Computed values

Within PBE, tellurium [P3<sub>1</sub>21] (remark: doubtful: the k-mesh, or the interpolation on it, may be too coarse) is found to have a lattice parameter a of 4.617 angstrom and a length of lattice vector c of 5.964 angstrom. Experimentally, it has a = 4.45, c = 5.92 Å (hexagonal).
The (0001) surface of alpha-quartz GeO2 [P3221] (9.4 Å film) was studied in PBE, where its ionisation energy equals 8.1 eV.
Within SevenNet-l3i5 (machine-learned potential), a V<sub>Ti</sub> (q = 0) center in Cd<sub>2</sub>TiSnO<sub>6</sub> [R3] (40-atom simulation cell, with respect to the elemental phases) is found to have a formation enthalpy of 13.9 eV.
Within HSE06@PBE, a cubic zinc selenide(110) slab (8.0-Å-thick slab) is found to have a calculated band gap E<sub>g</sub> of 2.9 eV. When bulk ZnSe (F-43m) is measured, the band gap is 2.58 eV (298 K, direct).
Within LDA, an atomically thin sheet of NiSO [R3m] (1 monolayer) is found to have a calculated lowest direct bandgap of 0.889 eV.
Within PBEsol, thortveitite-type scandium disilicate is found to have a calculated band gap E<sub>g</sub> of 4.2 eV.
A H<sub>i</sub> (q = 0) center in In<sub>2</sub>AlN<sub>3</sub> [Imm2] (30-atom simulation cell, with respect to the elemental phases) was studied in PBE (remark: doubtful: it includes the strain energy of another functional's geometry), where its formation enthalpy equals 1.4 eV.
rock salt magnesium selenide [Fm-3m] was studied in PBEsol, where its cell volume per atom equals 20 A^3/atom.
ferroelectric lithium niobate was studied in AM05, where its cell volume per atom equals 11 A^3/atom. As measured, LiNbO3 (R3c) has a volume of 10.62 Å³/atom (293 K, diffraction).
ordered In<sub>1.25</sub>Ga<sub>0.75</sub>O<sub>3</sub> [P1] was studied in LDA (remark: doubtful: it includes the strain energy of another functional's geometry), where its ΔE<sub>f</sub> equals -2.0 eV per atom.
The (11-20) surface of wurtzite GaAs [P63mc] (6.1 Å film) was studied in PBE, where its electron affinity χ equals 4.4 eV. In the lab, GaAs (F-43m) shows an electron affinity of 4.07 eV (300 K).
Within PBEsol, the (110) surface of NbP [I41md] (5.9 Å film) is found to have a WF of 3.9 eV.